Calculated properties

Within LDA, TiNb$_2$Mo$_3$ (space group Cmmm) is found to have a density of states N(E) averaged over approximately E$_F$ ± 0.2 eV of 0.921 states/eV per atom. Ba$_3$Rh$_6$ZnCd$_2$ (space group C2/m) was studied in LDA (remark: doubtful: it includes the strain energy of another functional's geometry), where its formation enthalpy equals -0.15 eV per atom. Within PET-OMat-S (machine-learned potential), Nb$_2$WC$_2$ (space group R3m) (remark: without LO-TO splitting) is found to have an ω$_{max}$(Γ) of 613 cm^-1. Within HSE06, VAu$_5$ (space group P2/m) is found to have a magnetic moment of 0.00 Bohr magnetons per atom. Within r²SCAN+SOC, MgRh$_2$In (space group P4/mmm) is found to have a calculated band-gap energy of 0.00 eV. LaPt2As2 (space group I4/mmm) was studied in AM05, where its average volume per atom equals 19.9 Å^3/atom. SrZn3 (space group R-3m) was studied in vdW-DF-cx, where its average volume per atom equals 21.5 Å^3/atom. Within HISS, K$_2$TeBr$_4$I$_2$ (space group I4/m) is found to have an elastic Debye temperature θ$_D$ of 107.1 K. Within r2SCAN, Sn$_3$PtO$_8$ (space group Immm) is found to have a B$_0$ of 219 GPa. Within HSE06, Fe3Ga (space group Immm) (-1% uniaxial strain along [010]) is found to have a calculated band-gap energy of 0.00 eV. TiCuRhGa (space group F-43m) was studied in r²SCAN+SOC, where its average volume per atom equals 13.8 Å^3/atom. LaNi$_4$Si (space group Cmmm) was studied in r²SCAN+rVV10, where its density of states N(E) averaged over approximately E$_F$ ± 0.4 eV equals 0.581 states/eV per atom. Within rMS-RPBEl, BaAuZnGa2 (space group I-4m2) is found to have a density of states N(E) averaged over approximately E$_F$ ± 0.2 eV of 0.582 states/eV per atom. Within PET-OMat-S (machine-learned potential), YNiGe2 (space group R-3m) is found to have an average volume per atom of 17.8 Å^3/atom. TaAu$_5$ (space group P-62m) was studied in WC, where its density of states N(E) averaged over approximately E$_F$ ± 0.2 eV equals 0.382 states/eV per atom. Within BEEF-vdW, Cs$_2$SeN$_2$ (space group R-3m) is found to have an elastic Debye temperature θ$_D$ of 142.9 K. Mg$_2$Pb$_2$SnS$_5$ (space group R3m) (at a pressure of 3 GPa) was studied in PBEsol (remark: without LO-TO splitting), where its ω$_{max}$(Γ) equals 328 cm^-1. NiCu$_2$ (space group I4/mmm) was studied in EAM (force field), where its average volume per atom equals 11.5 Å^3/atom. BaPb$_3$S$_4$ (space group Cmmm) was studied in PBEsol (remark: without LO-TO splitting), where its ω$_{max}$(Γ) equals 249 cm^-1. Within PBEsol+SOC, CsEuS$_2$ (space group P6$_3$/mmc) is found to have a magnetic moment of 1.49 Bohr magnetons per atom. Within r²SCAN+D3(BJ), LuHBr2 (space group P63/mmc) is found to have an electron effective mass of 0.80 mₑ. ordered Ga$_2$Te$_{2.5}$S$_{0.5}$ (space group Cm) was studied in r2SCAN, where its average volume per atom equals 33.0 Å^3/atom. ordered Cd$_{0.25}$Zn$_{0.75}$Se$_{0.75}$Te$_{0.25}$ (space group Pmm2) (ε = +2.4% along [010], all other strain components zero) was studied in Stillinger-Weber (force field) (remark: without LO-TO splitting), where its ω$_{max}$(Γ) equals 310 cm^-1. Within HSEsol, MgNb$_2$B$_6$ (space group P6/mmm) is found to have an average volume per atom of 9.0 Å^3/atom. Within SOGGA, LaSi$_2$ (space group P6$_3$mc) is found to have an average volume per atom of 22.2 Å^3/atom. BaSrPdZn (space group R3m) was studied in optB86b-vdW, where its density of states N(E) averaged over approximately E$_F$ ± 0.2 eV equals 0.735 states/eV per atom. Within HSE06, SrZrP$_2$O$_8$ (space group P-3) is found to have a formation enthalpy of -2.94 eV per atom. Experimentally, unstrained In2O3 (Ia-3) has a band gap of 2.95 eV (ceramic, diffuse reflectance). Rh2O3(II)-type In$_2$O$_3$ (uniaxial strain ∥ [010]: -1.5%) was studied in PBEsol, where its calculated smallest valence-to-conduction band gap at the same k-point equals 0.982 eV. ordered Hf$_{1.5}$Ti$_{0.5}$Pd (space group P4mm) (-0.8% equibiaxial strain in (001)) was studied in MACE-MPA-0 (machine-learned potential), where its ΔE vs. the undeformed cell equals 0.847 meV atom⁻¹ and its direction-averaged in-plane stress σ$_{ip}$ (positive for tension) equals -0.914 GPa. HfZrPtTe$_6$ (space group Cm) was studied in LDA (remark: doubtful: it includes the strain energy of another functional's geometry), where its formation enthalpy equals -0.62 eV per atom. Within PBEsol, YInN$_2$ (space group I-42d) is found to have a formation enthalpy of -0.77 eV per atom. Within MACE-MPA-0 (machine-learned potential), ordered Ga$_{0.75}$Al$_{0.25}$P$_{0.5}$As$_{0.5}$ (space group P3m1) (uniaxial strain ∥ [1-100]: +1.6%) is found to have a ΔE vs. the undeformed cell of 1.807 meV atom⁻¹ and a σ$_{uniaxial}$ (tensile > 0) of 1.632 GPa.